DFT results

## SnSiGe₂ (No. 156), +1.2% uniaxial strain along [11-20]
DFT (r2SCAN) results
V/N: 25.2 Å³/atom

## B2 RuNb
DFT (PBE) results
V/N: 16.0 Å³/atom
measured: volume = 16.14 Å³/atom (diffraction)

## RuCoNi2Si8 (R-3m)
MACE-MPA-0 (machine-learned potential) results
V/N: 13.7 Å³/atom

## YScGe (No. 139)
PET-OMat-S (machine-learned potential) results
V/N: 23.4 Å³/atom

## PdPb2 (I4/mcm)
r²SCAN+rVV10 results
V/N: 23.1 Å³/atom
measured: volume = 22.95 Å³/atom (diffraction)

## Sr₃ZrTi₂O₉ (No. 164), +1.5% biaxial strain in the (11-20) plane
DFT (PBEsol) results
V/N: 12.8 Å³/atom

## InBNP (R3m)
PET-OMat-S (machine-learned potential) results
V/N: 14.1 Å³/atom

## ScBiAl₂O₆ (No. 164)
DFT (PBE) results
V/N: 11.8 Å³/atom

## PbSnTe2 (Pmma), -0.5% biaxial strain in the (001) plane
PET-OMat-S (machine-learned potential) results
V/N: 34.6 Å³/atom

## CuNi2Sn (Fm-3m)
DFT (PBEsol) results
V/N: 12.8 Å³/atom
measured: volume = 13.05 Å³/atom (diffraction)

## Ta3Nb2C5 (R-3m), -1% biaxial strain in the (0001) plane
DFT (r2SCAN) results
V/N: 11.1 Å³/atom

## Hf3ZrS6Se2 (Cm), +1.2% biaxial strain in the (100) plane
PBE+D3(BJ) results
V/N: 22.7 Å³/atom

## K₂TiMoO₆ (No. 123)
DFT (PBE) results
V/N: 12.4 Å³/atom

## Mg2Br3I (P3m1), +3% uniaxial strain along [11-20]
PBE+D3(BJ) results
V/N: 28.5 Å³/atom

## SrLiSn (No. 194), +0.5% biaxial strain in the (0001) plane
DFT (PBEsol) results
V/N: 27.6 Å³/atom

## TaVS₅ (No. 25)
DFT (r2SCAN) results
remark: doubtful: it relaxed to a cell whose proportions differ from the given one's by over 8%
V/N: 27.5 Å³/atom